CrP4Si4 (P1, triclinic), neutral P vacancy defect (VP) (site 3 of 4), 36-atom simulation cell by PBEsol -> electronic density of states near the Fermi level (within about 0.4 eV) 0.248 states/eV per atom, near-EF spin polarization -66.38 %, net spin magnetic moment per cell 9 Bohr magnetons, largest atomic spin magnetic moment 2.315 Bohr magnetons
Bi2FeO6Ti (R3, rhombohedral) by PBEsol -> electronic density of states near the Fermi level (within about 0.4 eV) 0.377 states/eV per atom, near-EF spin polarization -92.37 %, largest atomic spin magnetic moment 3.409 Bohr magnetons
SrCa2Cu2 (P4/mbm), Na substituting for Sr, 1 in 6 by PBEsol -> substitutional energy 0.18 eV
BaGe2Sr (Pmc2_1, orthorhombic) by PET-MAD-S 1.6 (machine-learned potential) -> cell volume per atom 31.0 Å³/atom
HfN2Zr3 (P-3m1, trigonal), neutral Hf vacancy defect (VHf), 36-atom simulation cell by r2SCAN -> mean outward relaxation of the nearest neighbours around the defect 0.162 Å, maximum displacement of a host atom from its unrelaxed position 0.163 Å
AuC2SV4 (P-6m2, hexagonal), neutral S-on-Au antisite (S_Au), 32-atom simulation cell by WC -> electronic density of states near the Fermi level (within about 0.4 eV) 0.660 states/eV per atom
CrMnNb2 (Fm-3m, cubic), (110) facet, 6.5 Å thick film by r2SCAN -> electronic density of states near the Fermi level (within about 0.2 eV) 0.749 states/eV per atom, near-EF spin polarization -35.90 %, largest atomic spin magnetic moment 3.025 Bohr magnetons
AuIn3 (Pmmn, orthorhombic) by PET-OMat-S (machine-learned potential) (remark: doubtful: it relaxed to a cell whose proportions differ from the given one's by over 8%) -> cell volume per atom 25.0 Å³/atom
AgCu9 (Cmmm, orthorhombic), (100) facet, 5.5 Å thick film by r2SCAN -> electronic density of states near the Fermi level (within about 0.2 eV) 0.329 states/eV per atom
Hf5In2Nb (C2/m, monoclinic), Sn atom occupying an In lattice site (SnIn), 1-in-8 replacement by BEEF-vdW (remark: doubtful: it includes the strain energy of another functional's geometry) -> substitutional energy -0.20 eV
HfNbO4 (P-421m), neutral O vacancy (next to 2 Hf and 1 Nb), 24-atom cell by r2SCAN -> electronic density of states near the Fermi level (within about 0.4 eV) 0.395 states/eV per atom
FeNi (I4_1/amd, tetragonal), (110) facet, 9.9 Å thick film by HSE12s -> work function φ 3.91 eV
V3SiGe5 (C2) by r2SCAN -> cell volume per atom 14.1 Å³/atom
AsAuLa (P6_3/mmc, hexagonal), Sn atom occupying an As lattice site (SnAs), 1-in-8 replacement by mBEEF -> electronic density of states near the Fermi level (within about 0.4 eV) 0.629 states/eV per atom
α-nickel(II) molybdate (C2/m, monoclinic), Ga atom occupying a Ni lattice site (GaNi) (site 1 of 2), 1-in-4 replacement by r2SCAN+rVV10 -> substitutional energy -0.66 eV
Ag3Sb2Sn2 (P-1, triclinic) by PET-MAD-S 1.6 (machine-learned potential) (remark: doubtful: the cells may differ in a second way, such as a distortion that only some of them made, so their differences needn't come from the stated change) -> cell volume per atom 24.1 Å³/atom
breyite (monocalcium silicate), H atom occupying an O lattice site (HO) (site 1 of 9), 1-in-36 replacement by PBEsol -> lattice constant a 6.653 Å, b-axis lattice constant 6.681 Å, unit cell dimension c 9.354 Å, ⟨dNN⟩ at the dopant site 1.516 Å, volumetric strain based on volume per atom 0.818 %
wurtzite-stannite Ag2HgSe4Sn, Mo atom occupying an Ag lattice site (MoAg), 1-in-8 replacement by PBEsol (remark: doubtful) -> substitutional energy 1.62 eV
GaHfPdRu (I-4m2, tetragonal), (100) facet, 8.4 Å thick film by r2SCAN+rVV10 -> E_surf 2.34 J m⁻²
MoReS3Te (Pm) by rVV10 -> electronic density of states near the Fermi level (within about 0.4 eV) 0.467 states/eV per atom
Ca2AlF8 (C2/m), (100) surface, 4.4 Å film by r2SCAN (remark: doubtful: the average over energy may be far from the value at the Fermi level itself, and can even change the other way) -> electronic density of states near the Fermi level (within about 0.2 eV) 0.538 states/eV per atom
GeSe2Sn, As atom occupying a Se lattice site (AsSe) (next to 2 Ge and 1 Sn) in a sheet, 1-in-16 replacement by PET-OMAD-S (machine-learned potential) -> substitutional energy 0.89 eV
In5S7 (C2/m, monoclinic), Br atom occupying a S lattice site (BrS) (site 3 of 4), 1-in-21 replacement by r2SCAN -> electronic density of states near the Fermi level (within about 0.4 eV) 0.178 states/eV per atom
lutetium disilicate (P2_1/m, monoclinic), N atom occupying an O lattice site (NO) (site 5 of 5), 1-in-28 replacement by r2SCAN -> calculated largest energy gap near the Fermi level 3.349 eV, calculated energy gap between occupied and unoccupied states 1.490 eV [experimental value: undoped Lu2Si2O7 (C2/m): optical gap 7.15 eV (10 K, exciton peak in synchrotron VUV luminescence excitation)]
As2In3Sb (Cmc2_1, orthorhombic), (110) facet, 8.6 Å thick film by HISS+SOC -> EA 3.71 eV
calcium nitride bromide (R-3m, rhombohedral), (11-20) facet, 7.3 Å thick film by MACE-MPA-0 (machine-learned potential) -> E_surf 0.75 J m⁻²
Mo2S5Te3V2 (P3m1, trigonal), neutral Mo vacancy defect (Va_Mo) (next to 6 S), 36 atoms per supercell, pure elements as reference by r2SCAN (remark: doubtful: it includes the strain energy of another functional's geometry) -> defect formation energy 5.55 eV
Al2AsIn3Sb4 (Imm2, orthorhombic) by r2SCAN -> lattice constant a 4.452 Å, b-axis lattice constant 4.469 Å, unit cell dimension c 31.52 Å
Ba2Bi2Mg (Cmc2_1, orthorhombic), (100) facet, 7.5 Å thick film by MS-PBEl -> EA 3.03 eV
Au3Ba2CaSn4 (P-4m2, tetragonal) by r2SCAN -> lattice constant a 4.797 Å, unit cell dimension c 12.26 Å
AlCoLa (C2/m, monoclinic), (010) facet, 8.9 Å thick film by r2SCAN-L -> work function φ 3.40 eV
monoclinic indium orthovanadate (C2/m, monoclinic), Ge atom occupying an O lattice site (Ge_O) (site 4 of 5), 1-in-16 replacement by PBEsol (remark: doubtful: two programs disagree under PBEsol) -> largest atomic spin magnetic moment 0.658 Bohr magnetons